Compound; Space group; Case; Functional; Mean atomic volume [Å³/atom]; measured
tetragonal intermetallic ScAl2In; P4/mmm; -; DFT (PBEsol); 18.5; -
tetragonal intermetallic SrGa4; I4/mmm; -; MACE-MPA-0 (machine-learned potential); 21.8; volume 21.22 Å³/atom (120 K, diffraction)
wurtzite GeC; -; pressurized to 4.5 GPa; GFN1-xTB (tight binding); 12.1; -
rhombohedral Sb; R-3m; pressurized to 2 GPa; DFT (PBEsol); 28.6; Sb (R-3m) at ambient pressure: volume 30.21 Å³/atom (299 K, diffraction)
AuCuAl2; P2/m; -; DFT (PBEsol); 14.9; -
Ti2CAl MAX phase; P63/mmc; -; PET-MAD-S 1.6 (machine-learned potential); 13.9; -
zinc-blende SiGe; -; -; PET-OMat-S (machine-learned potential); 22.0; -
rhombohedral zirconium hafnium carbide (ZrHfC); R3m; -; DFT (r2SCAN); 16.8; -
hexagonal La2O2S; P-3m1; pressurized to 16 GPa; PBEsol+D3; 17.0; La2O2S (P-3m1) at ambient pressure: volume 19.70 Å³/atom (diffraction)
rock-salt TaC; Fm-3m; -; TPSS; 11.2; volume 11.04 Å³/atom (diffraction)
TaW2; I4/mmm; -; PET-OMAD-S (machine-learned potential); 16.3; -
half-Heusler LuPtSb; F-43m; -; DFT-LDA; 21.8; -